With HSE06 hybrid DFT, we obtain for a 2D sheet of CrGaBr6 an electron affinity of 4.3 eV.

Calculations on InAlO3 (R3m) (-3% biaxial strain in the (11-20) plane, other dimensions held) with DFT (PBEsol) (remark: doubtful) yield a hole mass (harmonic mean over directions) of 1.556 m_e.

Calculations on GaAlAs2 (P3m1) with DFT (PBE) yield a volume of 24 Å³ per atom.

Calculations on a sheet of BiSbTe3 with PBE+D3(BJ) yield an electron affinity of 4.3 eV.

Calculations on SrAl2ZrO6 (I-42m) (at 10 GPa) with PBE0@PBE yield a calculated smallest direct gap of 5.439 eV.

With GW (G0W0@PBEsol), we obtain for MgZn2S2Se (P3m1) a calculated band gap of 2.6 eV.

With r²SCAN+D3(BJ), we obtain for HfSSe (R3m) a volume of 24 Å³ per atom.

Experimentally, unstrained CsMgCl3 (P63/mmc) has a = 7.26, c = 6.18 Å (single crystal, single-crystal X-ray diffraction). Experimentally, unstrained CsMgCl3 (hexagonal, CsNiCl3 type, P63/mmc) has a density of 3.09 g/cm³ (single crystal, X-ray density). Calculations on hexagonal perovskite cesium magnesium chloride (-0.5% biaxial strain in the (0001) plane) with DFT (PBE) yield a lattice constant a of 7.410 Å, a lattice constant c of 6.263 Å, a density of 2.939 g/cm³, a mean distance to the nearest neighbour of 2.756 Å, a shortest distance from Cs to its first shell of neighbours of 3.709 Å and a longest distance from Cs to its first shell of neighbours of 3.889 Å.